| formula | space group | functional | remark | result | experimental value |
|---|---|---|---|---|---|
| V3(PO4)4 | #14 | r²SCAN+U | - | computed min. direct gap 1.10 eV | - |
| LiMgF3 (lithium magnesium fluoride) | #161 | HSE06 | - | computed min. direct gap 10.13 eV; bandgap calculated with spin–orbit coupling (SOC) 10.12 eV | - |
| Ge4Se3S | #31 | HSE06 | - | computed min. direct gap 1.19 eV; bandgap calculated with spin–orbit coupling (SOC) 1.12 eV | GeS0.25Se0.75 (alloy, Pnma): band gap 1.27 eV (nanostructure, diffuse reflectance) |
| Rb2LaPrO4 | P2/m | HSE06 | 4f levels left out | computed min. direct gap 4.69 eV | - |
| Sr2Ni2ZrS5 (strontium nickel zirconium sulfide) | #12 | HSE06 | - | computed min. direct gap 0.34 eV | - |
| CrTaO5 (chromium tantalum oxide) | #62 | HSE06 | - | computed min. direct gap 1.31 eV | - |
| Cd2TeS | #160 | HSE06 | - | computed min. direct gap 0.88 eV; bandgap calculated with spin–orbit coupling (SOC) 0.59 eV; computed SOC-corrected minimum direct gap 0.59 eV | - |
| CaYbAsCl | #160 | HSE06 | - | computed min. direct gap 1.50 eV; bandgap calculated with spin–orbit coupling (SOC) 0.86 eV; computed SOC-corrected minimum direct gap 0.97 eV | - |
| Bi3NF6 | #57 | HSE06 | - | computed min. direct gap 3.99 eV; bandgap calculated with spin–orbit coupling (SOC) 3.61 eV; computed SOC-corrected minimum direct gap 3.65 eV | - |
| Cs2Ni3PdF12 | R-3m | HSE06 | - | computed min. direct gap 1.83 eV | - |
| RaCe2VO5 (radium cerium vanadium oxide) | #71 | HSE06 | - | computed min. direct gap 1.29 eV | - |
| Ca3GaSb3 (calcium gallium antimonide) | #62 | HSE06 | - | computed min. direct gap 0.18 eV; bandgap calculated with spin–orbit coupling (SOC) 0.00 eV | - |
| UCmO4 | R-3m | r²SCAN+U | - | computed min. direct gap 1.52 eV; bandgap calculated with spin–orbit coupling (SOC) 1.11 eV | - |
| BaAuCmSe3 | #63 | HSE06 | - | computed min. direct gap 2.18 eV; bandgap calculated with spin–orbit coupling (SOC) 1.94 eV | - |
| CrBr2·2H2O | #12 | r²SCAN+U+rVV10 | - | computed min. direct gap 1.50 eV | - |
| Ge7Si9 | #1 | HSE06 | - | computed min. direct gap 1.12 eV; bandgap calculated with spin–orbit coupling (SOC) 0.97 eV | - |
| WMoS4 | P-3m1 | GW (G0W0 from r²SCAN) | - | computed min. direct gap 1.97 eV; spectral weight of the quasiparticle peak at the VBM 0.76; quasiparticle residue at the bottom of the conduction band 0.74; bandgap calculated with spin–orbit coupling (SOC) 1.43 eV; computed SOC-corrected minimum direct gap 1.78 eV | WMoS4 (alloy, P63/mmc): smallest direct gap 1.85 eV (photoluminescence), band gap 1.4 eV (photoluminescence at ambient conditions) |
| Sr5Cu2O8 (strontium copper oxide) | #139 | HSE06 | - | computed min. direct gap 2.03 eV; bandgap calculated with spin–orbit coupling (SOC) 2.04 eV | - |
| AgCu2GeF8 | P-1 | HSE06 | - | computed min. direct gap 0.55 eV | - |
| CsCu3TiS4 | P21/m | HSE06 | - | computed min. direct gap 2.84 eV; bandgap calculated with spin–orbit coupling (SOC) 2.54 eV | - |
| Na3I2Br | Immm | HSE06 | - | computed min. direct gap 4.71 eV; bandgap calculated with spin–orbit coupling (SOC) 4.44 eV; computed SOC-corrected minimum direct gap 4.44 eV | - |
| BaCa2CdS4 | Cmcm | r²SCAN+rVV10 | - | computed min. direct gap 2.87 eV | - |
| Ga2VBr8 (gallium vanadium bromide) | #12 | HSE06 | - | computed min. direct gap 3.18 eV | - |
| CsMoO(P2O7) | #14 | HSE06 | - | computed min. direct gap 3.24 eV | - |
| Suzuki-type Na6MnBr8 | - | HSE06 | - | computed min. direct gap 4.82 eV | - |
| RbYHgCl6 (rubidium yttrium mercury chloride) | #163 | r²SCAN+rVV10 | - | computed min. direct gap 3.35 eV; bandgap calculated with spin–orbit coupling (SOC) 3.32 eV | - |
| Ba3PuSe7 | Imm2 | HSE06 | - | computed min. direct gap 1.30 eV | - |
| CdI2-type silicon disulfide | #164 | HSE06 | - | computed min. direct gap 2.85 eV; bandgap calculated with spin–orbit coupling (SOC) 2.21 eV | - |
| Cs3LaCe2Te6 (cesium lanthanum cerium telluride) | #12 | HSE06 | - | computed min. direct gap 2.59 eV | - |
| Rb2KThF8 (rubidium potassium thorium fluoride) | #119 | HSE06 | - | computed min. direct gap 0.37 eV; bandgap calculated with spin–orbit coupling (SOC) 0.36 eV | - |
| Cs2RuCl6 | Fm-3m | HSE06 | - | computed min. direct gap 1.74 eV | - |
| RbNaCN2 | P2/c | HSE06 | - | computed min. direct gap 4.45 eV; bandgap calculated with spin–orbit coupling (SOC) 4.19 eV | - |